DFT results

| compound | space group | measured | theory | shear modulus [GPa] | Young's modulus [GPa] |
|---|---|---|---|---|---|
| monoclinic Fe3Co7 | C2/m, #12 | - | r²SCAN | 110 | 280 |
| La3ThAs4 | Cmmm | - | r²SCAN | 47 | 118 |
| orthorhombic Sc3Ga4 | Immm, #71 | - | r²SCAN | 55 | 135 |
| tetragonal NbMn2Ni9 | P4/mmm, #123 | - | r²SCAN | 100 | 256 |
| orthorhombic Mg2ZrIn3 | Cmmm, #65 | - | r²SCAN | 43 | 107 |
| monoclinic SrGeS3 | P2_1/c, #14 | - | r2SCAN+rVV10 | 17 | 43 |
| V3C2 | Cmcm | - | r²SCAN | 173 | 433 |
| Zr2IrZn | Fm-3m | - | PBEsol | 22 | 64 |
| La8Ge5Te | I-4 | - | r²SCAN | 27 | 68 |
| alpha-titanium aluminum carbide 312 | - | shear modulus = 124 GPa (295 K, pulse-echo ultrasound), Young's modulus = 297 GPa | r2SCAN+rVV10 | 141 | 332 |
| rhombohedral InNbO3 | R-3, #148 | - | r²SCAN | 18 | 44 |
| orthorhombic RbY(SeO3)2 | Pnma, #62 | - | r2SCAN+rVV10 | 19 | 46 |
| monoclinic Ti8ON3 | C2/m, #12 | - | r²SCAN | 83 | 217 |
| cubic Sc6Sn2O | Fm-3m, #225 | - | r²SCAN | 46 | 117 |
| tetragonal ScCu2 | I4/mmm, #139 | - | r²SCAN | 46 | 122 |
| trigonal CaMg5As4 | P-3m1, #164 | - | r²SCAN | 32 | 81 |
| BaAs2P | C2/m | - | r²SCAN | 23 | 58 |
| TiAl3-type Pd3In | I4/mmm, #139 | - | r²SCAN | 48 | 131 |
| cubic ordered GaSb0.25As0.75 | P-43m, #215 | - | r2SCAN+rVV10 | 43 | 107 |
| B19 WIr | - | - | r²SCAN | 195 | 496 |
| orthorhombic TaAlB | Cmcm, #63 | - | r²SCAN | 140 | 344 |
| orthorhombic SrGa2Si2O8 | Pnma, #62 | - | r²SCAN | 35 | 91 |
| NiTaO4 | I41md | - | r²SCAN | 95 | 246 |
| hexagonal MnNi3Ge2 | P6_3/mmc, #194 | - | r²SCAN | 57 | 152 |